Computed values

rhombohedral barium hafnium sulfide (R3̄, no. 148) by r2SCAN meta-GGA -> volume 26.9 Å3/atom
orthorhombic ZnHg₂Te₃ (Imm2, no. 44) by r2SCAN meta-GGA -> magnetization M 0.00 μB/atom
tetragonal Nb₂Hf₂Ba₃KO₁₂ (P4̄m2, no. 115) by r2SCAN meta-GGA -> ΔEf -3.30 eV/atom
orthorhombic SnTi₂O₆ (Pbcn, no. 60) by DD-r2SCANH with spin-orbit coupling -> calculated E_gap 4.64 eV
tetragonal Au₄Ti (I4/m, no. 87) by r2SCAN meta-GGA -> magnetization M 0.00 μB/atom
monoclinic silver metaniobate (C2/m, no. 12) by at 0 K, the Pockels tensor -> largest linear electro-optic coefficient at constant strain 0.00 pm/V, largest clamped electro-optic figure of merit n³r/ε with ε along the field 0.00 pm/V, clamped n³r along the optimal direction 0.0 pm/V
hexagonal GeTa₅N₄ (P6̄m2, no. 187) by r2SCAN meta-GGA -> magnetization M 0.00 μB/atom
LiScSe2 (I41/amd), no spin by r2SCAN meta-GGA -> ΔEf -1.80 eV/atom
triclinic TiYO₃ (P1, no. 1) by r2SCAN+U -> K0 148 GPa; vs lab value: TiYO3 (orthorhombic perovskite (GdFeO3 type), Pnma): bulk modulus = 163 GPa (295 K, synchrotron powder XRD in diamond-anvil cell)
calcium metaborate-I by HSE06 hybrid DFT -> calculated smallest valence-to-conduction band separation at the same k-point 7.29 eV
orthorhombic PdAsSe (Pbcn, no. 60), temperature: 600, bands: hse06, carriers: electrons, doping: 19 by perturbation theory (r2SCAN) -> ε_inf specified in the AMSET settings 15.8
monoclinic WRhLaO₆ (C2/m, no. 12) by r2SCAN+U -> high-frequency dielectric constant ε∞ 6.60, lowest optical phonon frequency at Γ 48 cm^-1, highest phonon frequency at Γ with the non-analytical term correction 991 cm^-1
monoclinic SnHf₂O₆ (P2₁/c, no. 14) by r2SCAN meta-GGA -> theoretical density 9.02 g cm⁻³, decomposition energy ΔEd (compound minus competing phases) 36 meV per atom, E_coh per atom 6.79 eV/atom
hexagonal BeZr₃SiB₄ (P6̄, no. 174) by r2SCAN meta-GGA -> volume 11.6 Å3/atom
tetragonal Pt₆TiHf₂Mg₃ (I4/mmm, no. 139), (103) slab by r2SCAN meta-GGA -> surface energy σ 1.48 J/m^2
NaLaFe6Pd2Sb24 (R-3), temperature: 300 by Boltzmann equation in r2SCAN -> Tr(κL)/3 at 300 K from DFT (r2SCAN) and the Boltzmann transport equation 3.32 W m-1 K-1, smallest eigenvalue of the κL tensor at 300 K (r2SCAN-BTE) 3.20 W m-1 K-1, lattice thermal conductivity anisotropy ratio κ_max/κ_min at 300 K (BTE, r2SCAN) 1.12, mean fractional phonon linewidth at T = 300 K from r²SCAN Boltzmann transport calculations 0.85 %, wave-like tunneling fraction of the lattice thermal conductivity at 300 K from the Boltzmann transport equation with r2SCAN 7.34 %
trigonal PbMgBaSb (P3̄m1, no. 164) by optB86b-vdW -> theoretical density 5.99 g cm⁻³, decomposition energy ΔEd (compound minus competing phases) 10 meV per atom, DOS(EF) 0.01 per eV per atom
hexagonal NbRbS₂ (P6₃/mmc, no. 194) by HSE06 hybrid DFT -> calculated smallest valence-to-conduction band separation at the same k-point 1.58 eV
monoclinic lanthanum orthotantalate (P2/c, no. 13) by r2SCAN meta-GGA -> magnetization M 0.00 μB/atom
trigonal GaIn₃Cu₆Lu₂O₁₂ (P3̄1m, no. 162) by r2SCAN+U -> calculated SOC-corrected band gap 1.29 eV
CaSc2Se3 (Immm) by DFT (PBEsol) -> magnetization M 0.00 μB/atom
VBO4 (I-4) by r2SCAN+U -> K0 21 GPa
orthorhombic Ti₃GeO₈ (Cmmm, no. 65) by r2SCANh -> ΔEf -2.95 eV/atom
trigonal Sn₃In₁₄Mg₃Y₄N₂₄ (P3, no. 143) by r2SCAN meta-GGA -> Debye-averaged speed of sound 3.41 km s⁻¹, longitudinal sound velocity along the fastest direction 6.13 km s⁻¹, lowest elastic wave velocity along any direction 2.84 km s⁻¹, acoustic impedance Z (polycrystal) 36.4 MRayl, κ_min (Cahill, 300 K) 0.95 W m-1 K-1
cubic nickel(IV) oxide (Fd3̄m, no. 227) by r2SCAN+U+rVV10 -> K0 126 GPa
cubic AuNa₃B₃H₃ (Im3̄, no. 204) by r2SCAN meta-GGA -> lowest principal plasma energy 1.67 eV, principal plasma energy ratio ħω_p,mid/ħω_p,max 1, solar absorptance αs (flat surface) 63 %, daylight transmittance at a film thickness of 200 nm 3 %, plasmonic figure of merit −ε′/ε″ at 555 nm 0.45, reflectivity R(λ = 555 nm) 31 %
hexagonal AlBeZr (P6̄m2, no. 187) by r2SCAN+rVV10 -> magnetization M 0.00 μB/atom
In2PbSnBi2 (P-6m2), (0001) surface by r2SCAN meta-GGA -> surface energy σ 0.35 J/m^2
hexagonal Mg₂NTe (P6₃/mmc, no. 194) by r2SCAN meta-GGA -> G 23 GPa, elastic modulus (E) 62 GPa
trigonal Al₃Co₂Mn (P3̄m1, no. 164) by r2SCAN meta-GGA -> G 84 GPa, elastic modulus (E) 214 GPa
rhombohedral SnNa₂GeI₃Br₃ (R3, no. 146) by r2SCAN meta-GGA -> high-frequency dielectric constant ε∞ 5.08
rhombohedral IrAlSe₃ (R3̄, no. 148) by r2SCAN+rVV10 -> G 51 GPa, elastic modulus (E) 132 GPa